Simulation summary

[r2SCAN+rVV10] CdHgTeS (I212121, #24): density = 6.62 g/cm³, energy above competing phases = 78 meV/atom, cohesive energy = 2.31 eV/atom
[r2SCAN+U] rutile (TiO2): formation energy = -3.29 eV per atom [measured: formation enthalpy -945 kJ/mol (rutile, 298.15 K)]
[HSEsol] Ca8Y7Bi8InSe32 (C2/m): net magnetic moment = 0.00 μB per atom
[r2SCAN+rVV10, against HSE06's band edges] C2Te2F6 (P21/c, #14), H_i defect: defect's deepest level, from the nearer band edge = 1.24 eV, defect's donor level, below the conduction-band bottom = 3.24 eV, defect's acceptor level, above the valence-band top = 2.19 eV, formation energy of interstitial H⁺ at the valence-band top = 0.29 eV
[r2SCAN meta-GGA] Rh15MnCo8S32 (R-3m, #166) (remark: the magnetic order is undecided): largest atomic moment = 3.59 μB, magnetisation = 0.05 T
[r2SCAN meta-GGA] WC-type VN, B_i defect: binding energy of one added B atom = -2.70 eV, volume that one added B atom takes up = 5.9 Å³, change of the cell's net moment with one B atom added = 0.00 μB
[r2SCAN meta-GGA] K2CuP4O12 (P21/c) (remark: the magnetic order is undecided): net magnetic moment = 0.05 μB per atom
[r2SCAN meta-GGA] (101) SmNd4N4 surface (C2/m, #12): surface energy = 0.88 J/m²
[r2SCAN meta-GGA] alpha-K2CO3: volume = 16.2 Å³ per atom [measured: K2CO3 (P21/c): volume 15.71 Å³/atom (diffraction)]
[r2SCAN meta-GGA] (111) Ga2Au3Rb surface (Pnma, #62): surface energy = 0.62 J/m²
[r2SCAN+rVV10] Ni11Ge2Se4 (P4mm, #99): formation energy = -0.29 eV per atom
[a search for hops corrected in HSE06 (with a learned potential, which alone relaxed some or all structures)] Pb2Ti3O8 (C2/m): migration barrier for interstitial Cu along the easiest path, by HSE06 = 0.941 eV